Task: estimate the HSE06 result for orthorhombic InS in Pnnm, #58 (initialized in the P21/c phase).
Answer: calculated VBM–CBM gap 1.6 eV
When it is measured, the band gap is 1.9 eV (orthorhombic).

Q: What does PBEsol give for monoclinic Ru3PtNi8 in C2/m, #12?
A: The calculated VBM–CBM gap is 0.0 eV.

Q: What does HSE06 give for trigonal LaScO3 in P3m1, #156 (at a pressure of 12 GPa) (remark: doubtful: the step to a band edge, which was taken from another method's bands, may not hold here)?
A: The calculated VBM–CBM gap is 5.3 eV.
When LaScO3 (Pnma) at ambient pressure is measured, the band gap is 6.0 eV (onset of optical conductivity).

Task: estimate the HSE03 result for monoclinic Al2B3N3P2 in Cm, #8.
Answer: calculated VBM–CBM gap 1.4 eV

Task: estimate the PBE result for PtCo2Pd5 in Pm.
Answer: calculated VBM–CBM gap 0.0 eV

Q: What does HSEsol give for ZnAlGaSe4 in I-4?
A: The calculated VBM–CBM gap is 2.9 eV.

Task: estimate the HSE06@PBE result for ringwoodite (Mg2SiO4).
Answer: calculated VBM–CBM gap 6.9 eV
In experiments on Mg2SiO4 (forsterite, Pnma), the band gap is 8.7 eV (300 K, normal-incidence specular reflectance).

Q: What does PBE give for tetragonal PbLiOF in P4/nmm, #129?
A: The calculated VBM–CBM gap is 2.3 eV.

Q: What does HSE06@PBE give for CdMgSe2 in P3m1?
A: The calculated VBM–CBM gap is 2.2 eV.

Q: What does HSE06@PBE give for tetragonal LaTaO4 in P-4m2, #115?
A: The calculated VBM–CBM gap is 3.9 eV.

Task: estimate the SCAN result for ZnZr2NiIn in Cmmm.
Answer: calculated VBM–CBM gap 0.0 eV

Q: What does LDA give for hexagonal Ta2NbN3 in P-6, #174 ((10-10)-plane biaxial strain: +1%, cell clamped out of plane)?
A: The calculated VBM–CBM gap is 0.0 eV.